Simulation summary

With CHGNet 0.3.0 (machine-learned potential), we obtain for an atomically thin sheet of lead monotelluride a mean in-plane Young's modulus of the sheet of 13.50 N/m.
When unstrained Cs2PtI6 (Fm-3m) is measured, the volume is 40.73 Å³/atom (diffraction). Calculations on cesium hexaiodoplatinate(IV) (space group #225) (+1.2% equibiaxial strain in (001)) with r²SCAN yield a volume of 43.5 Å³ per atom.
With PBE, we obtain for Co3RhAl4 (space group Im-3m) a volume of 12.1 Å³ per atom.
With MACE-MPA-0 (machine-learned potential), we obtain for CoCu3 (space group #44) a shear modulus (Hill average) of 53.75 GPa, a Young's modulus (Hill average) of 143.5 GPa, a Poisson's ratio (Hill average) of 0.335, a longitudinal speed of sound in a polycrystal of 4.949 km/s, a transverse speed of sound in a polycrystal of 2.465 km/s and an elastic Debye temperature of 362.6 K.
With PBE+D3(BJ), we obtain for Bi2ClISe2 (space group #31) a volume of 29.9 Å³ per atom.
Calculations on zinc monoselenide (space group #194) with LDA (remark: doubtful) yield a density of states within about 0.2 eV of the Fermi level of 0.117 states/eV per atom.
With SevenNet-0+D3(BJ) (machine-learned potential), we obtain for Mg2SnSiO6 (space group R3) an elastic constant C44 of 69.30 GPa, a Poisson's ratio (Hill average) of 0.282, a longitudinal speed of sound in a polycrystal of 7.605 km/s, a transverse speed of sound in a polycrystal of 4.188 km/s and an elastic Debye temperature of 642.4 K.
With PBE, we obtain for B2GaN4Sc (space group #111) (-0.8% uniaxial strain parallel to [110]) an electron effective mass of 1.11 electron masses.
With MS2, we obtain for BGaN2 (space group #160) (P = 5 GPa) an electron effective mass of 0.44 electron masses.
With r²SCAN, we obtain for ordered Sc0.5In0.5N (space group #166) a hole mass (harmonic mean over directions) of 0.425 m_e.
Experimentally, VN (NaCl type, Fm-3m) has a band gap of 0 eV (a metal, no gap). With LDA, we obtain for vanadium(III) nitride (space group #194) a theoretical band gap of 0.00 eV.
With MACE-MPA-0 (machine-learned potential), we obtain for Y2TaNbO8 (space group C2) (+2.25% biaxial strain in the (010) plane, other dimensions held) an energy relative to the unstrained cell of 14.15 meV/atom and a mean in-plane stress, positive in tension of 7.427 GPa.
With LDA, we obtain for GeN2OSi (space group #1) (P1 ordered phase, 62% dissimilar pairs) a formation energy of -1.40 eV per atom.
As measured, ZnCO3 (R-3c) has a = 4.653, c = 15.026 Å (smithsonite) and a density of 4398 kg/m³ (293 K). Calculations on calcite-type zinc(II) carbonate with PBEsol yield a lattice constant a of 4.659 Å, a lattice constant c of 14.89 Å, a density of 4.462 g/cm³ and a mean distance to the nearest neighbour of 1.453 Å.
Calculations on C3NbTaTi (space group #156) with optB88-vdW yield a density of states within about 0.4 eV of the Fermi level of 0.325 states/eV per atom and an energy relative to the P-3m1 order with 33% unlike pairs of -0.470 meV/atom.
Calculations on ordered Sn0.5Ge0.5O2 (space group #65) (+1.6% uniaxial strain parallel to [100]) with rev-vdW-DF2 (remark: without LO-TO splitting) yield a highest zone-center phonon of 726 cm⁻¹.